DFT results

ThRu2Ge2 (space group I4/mmm) by AM05 → heat of formation -0.70 eV per atom
T′-La2PdO4 (space group I4/mmm), at 6 GPa by r²SCAN+rVV10 (remark: doubtful) → DOS within ~0.2 eV of EF 0.255 states/eV per atom
anatase hafnium oxide by DFT (LDA) (remark: doubtful: it includes the strain energy of another functional's geometry) → heat of formation -3.82 eV per atom [experiment: HfO2 (phase not stated): formation enthalpy = -1114 kJ/mol (298 K)]
VTiCN (space group R3m), -1.5% [0001] uniaxial strain by PET-OMAD-S (machine-learned potential) → volume 9.0 A^3/atom
silicon carbide (SiC) (space group Cm), -0.8% [010] uniaxial strain by MACE-MPA-0 (machine-learned potential) → strain energy 0.461 meV atom⁻¹, σ (uniaxial, tension positive) -1.705 GPa
ordered PdTeSe0.5S0.5 (space group Pm) by DFT (PBE) → cell length a 4.960 Å, b lattice parameter 3.911 Å, lattice constant c 6.769 Å, ρ 7.321 g/cc, mean NN distance 2.571 Å, angle between the a and c axes of the conventional cell 90.07 deg
ScZrIr4 (space group F-43m) by DFT (r2SCAN) (remark: doubtful: it includes the strain energy of another functional's geometry) → heat of formation -0.79 eV per atom
CdZnBr2I2 (space group Pmm2) by PBE+D3(BJ) → total (electronic + ionic) dielectric constant 8.0
FeNiO2 (space group P3m1), (0001) biaxial strain, ε = -3.6% by revPBE (remark: doubtful) → DOS within ~0.4 eV of EF 0.699 states/eV per atom, spin polarization near EF -67.68 %, largest atomic spin magnetic moment 3.626 Bohr magnetons
NaMgVO4 (space group Cmcm), +2% [001] uniaxial strain by DFT (PBEsol) → cell length a 5.590 Å, b lattice parameter 8.733 Å, lattice constant c 6.889 Å, ρ 3.204 g/cc, mean NN distance 1.829 Å, shortest V–X distance (X in the first shell) 1.684 Å
Sc2InN3 (space group P-3m1), +1% [0001] uniaxial strain by DFT (LDA) → hole effective mass (harmonic mean over directions) 0.395 m0, strain energy 1.146 meV atom⁻¹, σ (uniaxial, tension positive) 3.605 GPa
ScFe6Ge6 (space group P6/mmm), +0.75% shear strain between [1-100] and [11-20] by PET-OMat-S (machine-learned potential) → strain energy 0.153 meV atom⁻¹, σ_shear 0.499 GPa
silver bismuth sulfide (AgBiS2) (space group R-3m), +3.6% [11-20] uniaxial strain by DFT (PBEsol) → volume 21.4 A^3/atom [experiment: unstrained AgBiS2 (P-3m1): volume = 22.79 Å³/atom (diffraction)]
Zr5CN4 (space group R-3m) by DFT (PBE) → DOS within ~0.2 eV of EF 0.322 states/eV per atom
Cu2O (space group Pn-3m), -1.2% biaxial strain in the (111) plane by HSEsol → theoretical minimum direct band gap 2.001 eV [experiment: unstrained Cu2O (cuprite, Pn-3m): band gap = 2.0 eV]
Mo3SnS8 (space group P-6m2), -0.5% biaxial strain in the (0001) plane by r²SCAN+D3(BJ) → strain perpendicular to the (0001) plane 0.180 %
Si5C3Ge2 (space group P3m1) by DFT (r2SCAN) → theoretical band-gap energy 0.00 eV
MoRe (space group Cmm2), at 3 GPa by DFT (PBEsol) → DOS within ~0.2 eV of EF 0.907 states/eV per atom
SnPb5 (space group I-4m2), at 1 GPa by DFT (PBEsol) → cell length a 4.788 Å, lattice constant c 20.39 Å, ρ 8.205 g/cc, mean NN distance 2.926 Å, Sn-site bond length averaged over the 4 nearest neighbours 2.901 Å
ordered Hg0.25Zn0.75S (space group P3m1), (10-10) biaxial strain, ε = +2% by DFT (r2SCAN) → theoretical minimum direct band gap 1.142 eV
VWN2 (space group P-3m1) by DFT (PBEsol) → volume 9.2 A^3/atom
VCuO2 (space group P63/mmc), at 3 GPa by DFT (PBE) (remark: doubtful) → largest atomic spin magnetic moment 1.746 Bohr magnetons
ordered Ga0.5Al0.5P (space group P3m1) by PET-OMat-S (machine-learned potential) → heat of formation -0.52 eV per atom
Ga2AlN3 (space group Cmc21), (001) biaxial strain, ε = -2.4% by MACE-MPA-0 (machine-learned potential) → strain energy 17.41 meV atom⁻¹, average in-plane normal stress (+ tensile, − compressive) -10.78 GPa
α-calcium fluoride, (001) biaxial strain, ε = +2% by HSE06@PBE → theoretical minimum direct band gap 9.147 eV [experiment: unstrained CaF2 (Fm-3m): smallest direct gap = 12.1 eV (far-UV reflectance)]
Ba2SrTi3O9 (space group P4mm) by PET-OMAD-S (machine-learned potential) → volume 12.4 A^3/atom
hexagonal boron nitride, initial symmetry P63/mmc by DFT (r2SCAN) → theoretical band-gap energy 4.12 eV [experiment: band gap = 6.4 eV (hexagonal, approximate)]
CdMnS2 (space group P3m1) by MACE-MPA-0 (machine-learned potential) → volume 24.4 A^3/atom
Rh (space group Fm-3m) by DFT (PBE) → DOS within ~0.2 eV of EF 1.400 states/eV per atom, average Fermi velocity 5.797 10⁵ m/s, Voigt–Reuss–Hill shear modulus 150.6 GPa, isotropic Young's modulus in the Voigt–Reuss–Hill (VRH) scheme 377.2 GPa, elastic modulus C11 405.9 GPa, elastic modulus C12 177.4 GPa [experiment: shear modulus = 153 GPa, Young's modulus = 373 GPa (fcc), C11 = 413 GPa (fcc, 300 K), C12 = 194 GPa (single crystal)]
Co2PdFe (space group P21/m) by DFT (PBEsol) → volume 11.9 A^3/atom
hexagonal close-packed silver, initial structure: hcp by SCAN (remark: doubtful) → average Fermi velocity 13.33 10⁵ m/s
YBa2Cu3O7 (space group Pmmm), +1% [100] uniaxial strain by DFT (r2SCAN) → σ (uniaxial, tension positive) 1.423 GPa